Task: estimate the GGA-PBEsol result for Ga2Co3Fe3C (P4mm) (biaxially strained by -1% in the (001) plane).
Answer: net magnetic moment μ 0.81 μB per atom

Q: What does LDA (VWN) give for NiZnO2 (R-3m)?
A: The net magnetic moment μ is 0.50 μB per atom.

Task: estimate the GGA-PBE result for ZnMnS2 (P-3m1) (lattice parameters set to MnZnSe2 values).
Answer: net magnetic moment μ 1.25 μB per atom

Task: estimate the GGA-PBE result for OsZrBa2O6 (Fm-3m) (at a pressure of 1.5 GPa).
Answer: net magnetic moment μ 0.20 μB per atom

Q: What does LAK give for Fe2CoO4 (Fd-3m) (ε_biax = +1.5% in the (001) plane, all other strains zero)?
A: The net magnetic moment μ is 1.86 μB per atom.
As measured, unstrained Fe2CoO4 (spinel, Fd-3m) has a saturation moment per atom of 0.529 μB.

Q: What does GGA-PBEsol give for CoAgCu (P3m1) (+3% shear strain between [11-20] and [0001])?
A: The net magnetic moment μ is 0.00 μB per atom.

Q: What does SCAN give for WFe3Sb4 (P2/m)?
A: The net magnetic moment μ is 0.46 μB per atom.

Q: What does GGA-PBE give for FeBiO2S (P4mm)?
A: The net magnetic moment μ is 0.00 μB per atom.

Task: estimate the SCAN result for CaCu5-type LaCo5 (P6/mmm).
Answer: net magnetic moment μ 1.25 μB per atom
Experiment gives it a saturation moment per atom of 1.18 μB (CaCu5 type).

Task: estimate the GGA-PBEsol result for PdCo (R-3m) (at a pressure of 4.5 GPa).
Answer: net magnetic moment μ 1.07 μB per atom
In experiments on PdCo (alloy, Fm-3m) at ambient pressure, the saturation moment per atom is 1.165 μB (magnetic induction).

Q: What does PBE+D3(BJ) give for VMoS3Se (P3m1) (+1.5% [1-100] uniaxial strain, lateral dimensions fixed)?
A: The net magnetic moment μ is 0.14 μB per atom.

Q: What does r²SCAN give for ZrV2SSe5 (P3m1) (-1.2% biaxial strain in the (0001) plane)?
A: The net magnetic moment μ is 0.23 μB per atom.